First-principles data

With PBE, we obtain for the rock-salt GaN (0 0 1) surface (10.6 Å thick) a vacuum work function of 4.69 eV. Experimentally, GaN (P63mc) has a work function of 4.1 eV. With LDA, we obtain for the AuCuSb (0 1 0) surface [No. 25] (14.7 Å thick) a calculated band gap of 0.00 eV. With LDA, we obtain for the Co2Sb (1 0 0) surface [No. 129] (9.3 Å thick) a calculated band gap of 0.00 eV. Calculations on the CuGaAsCl (0 1 0) surface [No. 9] (7.9 Å thick) with PBE+D4 yield a VBM depth below vacuum of 4.80 eV. With LDA, we obtain for an atomically thin sheet of GaTeCl a VBM depth below vacuum of 6.51 eV. With PET-OMat-S (machine-learned potential), we obtain for the InGaPAs (11-20) surface [No. 160] (6.1 Å thick) a surface formation energy of 0.50 J/m^2. Calculations on the neutral point defect Mg_i in MgAl2S2Se2 [No. 109] (28-atom cell, chemical potentials of the pure elements) with RPBE (remark: doubtful: it includes the strain energy of another functional's geometry) yield an E_form of 2.11 eV. Calculations on the cubic BN (1 1 0) surface (5.1 Å thick) with vdW-DF-cx yield a VBM depth below vacuum of 6.61 eV. With PBE+D3(BJ), we obtain for an atomically thin sheet of MoSeTe [No. 6] (2-layer) an energy of cleavage of 0.57 J/m^2. Calculations on the MgZnO2 (10-10) surface [No. 166] (5.3 Å thick) with PBE yield a VBM depth below vacuum of 4.84 eV. With r2SCAN, we obtain for NaKCl2 [No. 63] an average volume per atom of 28.4 Å³ per atom. With PBEsol, we obtain for the point defect Sb_Mo in MoRe3S4Te4 [No. 160] (1 of 4 replaced) a substitution energy E_sub of 3.03 eV. Calculations on the rock-salt PbTe (1 1 0) surface (13.6 Å thick) with PET-MAD-S 1.6 (machine-learned potential) yield a surface formation energy of 0.30 J/m^2. With PBEsol, we obtain for the (110) surface of Hf2Ni3Si4 [Cmce] (4.8 Å film) a surface formation energy of 2.19 J/m^2. With PBEsol, we obtain for O substituting for N (site 1 of 3) in SrSi6N8 [Imm2] (1 in 16) a cell length a of 7.903 angstrom, a b lattice parameter of 9.203 angstrom, a c lattice constant of 4.839 angstrom, a mean dopant-site bond length (CN = 2) of 1.680 angstrom and a lattice volume change on a per-atom basis of -0.315 %. Calculations on an atomically thin sheet of ZrTiP2Cl2 [No. 6] (3-layer) with r2SCAN+D3(BJ) (remark: doubtful) yield an EA of 5.84 eV. Calculations on the point defect Sb_Se (site 1 of 3) in Zn6S2Se3Te [No. 156] (1 of 9 replaced) with PBEsol (remark: doubtful) yield a M_tot per cell of 0.250 μB and a largest local spin magnetic moment μ_spin of 0.047 μB. Calculations on In3P2As [No. 20] with PBE yield a cell length a of 6.036 angstrom, a b lattice parameter of 18.09 angstrom, a c lattice constant of 6.034 angstrom, a density of 4.853 g/cm³, an average nearest-neighbor distance ⟨d_NN⟩ of 2.598 angstrom and an average distance d_avg from As to the 4 nearest atoms of 2.661 angstrom. Calculations on GeC3 [No. 115] with PBE (remark: doubtful: the cell and its end members may not have kept one structure) yield a ΔH_mix from the Fd-3m end members Ge and C of 830.2 meV per atom. With PBE, we obtain for Mn3Pd2Au [No. 65] an electronic DOS in a window of about ±0.2 eV centered on the Fermi energy of 0.564 states/eV per atom, a spin polarisation near the Fermi level of -50.00 % and a largest local spin magnetic moment μ_spin of 3.869 μB. Calculations on the neutral point defect Ga_In (site 2 of 2) in InGaAlAs3 [No. 25] (24-atom supercell) with LDA yield a calculated largest spacing between adjacent energy levels near the Fermi level of 0.421 eV and a calculated electronic gap between occupied and empty levels of 0.421 eV. Calculations on a slab cut parallel to the (100) plane of CoB (slab thickness of about 8 Å) with LDA yield a vacuum work function of 4.74 eV. Calculations on a sheet of 3R-MoSSe [R3m] (1 layer) with SevenNet-0+D3(BJ) (machine-learned potential) yield an energy of cleavage of 0.51 J/m^2. With B3LYP, we obtain for the point defect N_P (site 2 of 2) in Ga5P2As3 [No. 160] (1 of 8 replaced) a calculated largest spacing between adjacent energy levels near the Fermi level of 0.900 eV and a calculated electronic gap between occupied and empty levels of 0.900 eV. In experiments on undoped GaAs0.6P0.4 (alloy, F-43m), the band gap is 1.91 eV (300 K).